Simulation summary

Task: estimate the PBEsol result for rhombohedral CdCSe3 (R-3c).
Answer: formation enthalpy 0.27 eV atom⁻¹

Q: What does PET-OMAD-S (machine-learned potential) give for In2AlP3 (P-3m1)?
A: The formation enthalpy is -0.12 eV atom⁻¹.

Task: estimate the PBEsol result for tetragonal HfNbC2 (P4/mmm).
Answer: formation enthalpy -0.82 eV atom⁻¹

Q: What does PBE give for TiWAl2 (P4/mmm)?
A: The formation enthalpy is -0.15 eV atom⁻¹.

Q: What does PET-MAD-S 1.6 (machine-learned potential) give for Na2PdH2 (I4/mmm)?
A: The formation enthalpy is -0.31 eV atom⁻¹.

Measurements on Zr2Ni (I4/mcm) find a formation enthalpy of -112 kJ/mol (powder, calorimetry).
Task: estimate the LDA result for tetragonal Zr2Ni (I4/mcm).
Answer: formation enthalpy -0.36 eV atom⁻¹

Q: What does PET-MAD-S 1.6 (machine-learned potential) give for trigonal Al3N2P (P3m1)?
A: The formation enthalpy is -1.03 eV atom⁻¹.

Task: estimate the PBE result for tetragonal PtAgCu2 (I-4m2).
Answer: formation enthalpy 0.01 eV atom⁻¹

Q: What does PBEsol give for trigonal InGaSbP3 (P3m1)?
A: The formation enthalpy is 0.05 eV atom⁻¹.

When Cu2Sb (P4/nmm) is measured, the formation enthalpy is -2.74 kcal/mol (298 K).
Q: What does PBE give for cuprostibite (Cu2Sb)?
A: The formation enthalpy is 0.01 eV atom⁻¹.

Task: estimate the PBEsol result for cubic Ti3AlGe (Pm-3m).
Answer: formation enthalpy 0.25 eV atom⁻¹

Task: estimate the r2SCAN result for cubic AgCuPt (F-43m).
Answer: formation enthalpy 0.22 eV atom⁻¹